ZrSi2 (space group Fddd) was studied in r²SCAN+rVV10 (remark: doubtful: it includes the strain energy of another functional's geometry), where its energy relative to the Cmcm structure equals 129.1 meV/atom.
Li2TaNbO6 (space group R3) was studied in r2SCAN (remark: doubtful: it includes the strain energy of another functional's geometry), where its formation energy equals -2.84 eV/atom.
Within PBEsol, Sc4HfZrO10 (space group Amm2) (-0.5% biaxial strain in the (001) plane) (remark: doubtful: the differences between the cells may be largely numerical noise or rounding) is found to have a hole mass (harmonic mean over directions) of 1.566 m_e.
Within MACE-MPA-0 (machine-learned potential), LaYRu4Sb4 (space group C2/m) (uniaxial [001] strain of +1.5%) is found to have a volume of 21.5 Å³/atom.
La2FeScO6 (space group P4/mmm) was studied in MACE-MPA-0 (machine-learned potential) (remark: without LO-TO splitting), where its highest zone-center phonon equals 664 cm-1.
Within PBE, CoCrGe2 (space group P21) (-3% [001] uniaxial strain, lateral dimensions fixed) is found to have a mean distance to the nearest neighbour of 2.380 Å, a shortest distance from Co to its first shell of neighbours of 2.357 Å and a longest distance from Co to its first shell of neighbours of 2.954 Å.
Within LDA (VWN), Ta6CP5 (space group P2/m) is found to have a density of states within about 0.4 eV of the Fermi level of 0.541 states/eV per atom.
6H-SiC (space group P63mc) (+1% uniaxial strain along [11-20]) was studied in PET-MAD-S 1.6 (machine-learned potential), where its volume equals 10.4 Å³/atom. Experiment gives unstrained SiC (6-layer polytype, P63mc) a volume of 10.36 Å³/atom (diffraction).